Simulation summary

Q: What does PW91 give for Bi substituting for S (site 2 of 2) in Mg3S2Se in P3m1 (1 in 8) (remark: doubtful: the moment doesn't fit the electron count, so bands are partly filled on this k-mesh)?
A: The net spin magnetization integrated over the cell is 0.778 μ_B and the maximum local spin moment is 0.439 μ_B.

Q: What does HSE06@PBE give for an O_i[0] center in orthorhombic SiO2 in Pna21, orthorhombic (24-atom simulation cell)?
A: The computed largest gap near EF is 6.761 eV and the computed HOMO-LUMO gap is 6.761 eV.
Experimentally, undoped SiO2 (amorphous, fused silica) has a band gap of 9.0 eV (298 K).

Q: What does PBEsol give for a (0 0 1) slab of scheelite-type YCrO4 (11.1 Å thin film)?
A: The density of states within about 0.2 eV of the Fermi energy is 0.429 states/eV per atom, the spin polarization near the Fermi level is 99.86 % and the maximum local spin moment is 0.883 μ_B.

Q: What does PBE give for a (0 0 1) slab of γ-AlH3 (8.6 Å thin film)?
A: The computed bandgap energy is 2.2 eV.
In the lab, bulk AlH3 (R-3c) shows an optical gap of 3.72 eV (powder, UV-vis diffuse reflectance absorption edge).

Q: What does MACE-MPA-0 (machine-learned potential) give for rhombohedral GeSn3O8 in R3m, rhombohedral?
A: The V/N is 28 Å3/atom.

Q: What does PBE+D4 give for the (100) surface of HInO2 in Pmn21 (13.3 Å film) (remark: doubtful: it includes the strain energy of another functional's geometry)?
A: The surface energy per unit area is 1.4 J/m2.

Q: What does LDA give for monoclinic HfZrCl8 (hafnium zirconium chloride) in P2, monoclinic (remark: doubtful)?
A: The mh* (harmonic average over directions) is 1.380 m_0.

Task: estimate the PBEsol result for monoclinic AlAsN2O in Cc, monoclinic.
Answer: computed bandgap energy 3.2 eV